According to the RPA on the rivals' mixture (on r2SCAN's orbitals), Mg2SeS (P-4m2) has an energy relative to the competing phase assemblage in the random-phase approximation of 33 meV/atom. At the r2SCAN+U level, TiV2O6 (P42/m) shows a formation enthalpy of -2.73 eV per atom. According to AMSET (on r2SCAN's bands), perovskite calcium metastannate (wavelength: 193, thickness: 2000, diameter: 80, bias: 5, gap: HSE06, bands: semilocal) has a μ_e in the photodiode of 70.4 cm2/V·s and a μ_h (photodiode) of 3.4 cm2/V·s. According to r2SCAN meta-GGA, BaLiN2 (Amm2) has a density of 4.45 g/cc, a ΔE vs. competing phases of 195 meV/atom and an atomisation energy per atom of 3.69 eV per atom. According to r2SCAN meta-GGA, Bi4CoMn7Sb4 (C2/m) has a theoretical VBM–CBM gap of 0.00 eV. According to r2SCAN+rVV10, a (100)-oriented BaY2O2F6 surface (C2/m) has an E_surf of 0.63 J/m². At the r2SCAN meta-GGA level, GaCoGe (F-43m) shows a net magnetization of 0.00 μ_B/atom. According to HSE06 hybrid DFT, ordered Ga0.75Al0.25N (P63mc) has a theoretical minimum direct energy gap of 3.81 eV, a theoretical fundamental gap including spin–orbit effects of 3.80 eV, a density of 5.45 g/cc and a ΔE vs. competing phases of 2 meV/atom. In experiments on Ga0.75Al0.25N (alloy), the optical gap is 4.2 eV (film, nanostructure, 10 K, approximate absorption edge, waveguide layer in GaN quantum dot heterostructure, photoluminescence excitation). In experiments on Ga0.75Al0.25N (alloy, P63mc), the band gap is 3.95 eV (film, 106 nm, 300 K, spectroscopic ellipsometry). According to HSE06 hybrid DFT, SrCaSn2O6 (Pmmn) has a net magnetization of 0.00 μ_B/atom. According to r2SCAN meta-GGA, In2Cd2MgAs2Se2S (Imm2) has a modulus of rigidity (G) of 21 GPa and a tensile modulus of 56 GPa. At the r2SCAN meta-GGA level, VGe2 (vanadium digermanide) (P6222) shows a net magnetization of 0.14 μ_B/atom. According to r2SCAN meta-GGA, Mg3B5C (P-62m) has a density of 2.82 g/cc, a ΔE vs. competing phases of 28 meV/atom, an atomisation energy per atom of 5.01 eV per atom and a density of states at the Fermi level of 0.13 per eV per atom. According to r2SCAN meta-GGA, the (100) surface of LiNiRhSb (P4/nmm) (no spin) has an E_surf of 1.03 J/m². At the DFT (PBEsol) level, a (01-12)-oriented Ga3Rh2Li surface (P-3m1) shows an E_surf of 1.23 J/m². According to r2SCAN meta-GGA, Sc7B8O3 (P-3m1) has a formation enthalpy of -1.71 eV per atom. At the r2SCAN+D4 level, Ta2CSe2 (P-3m1) shows a modulus of rigidity (G) of 48 GPa and a tensile modulus of 115 GPa.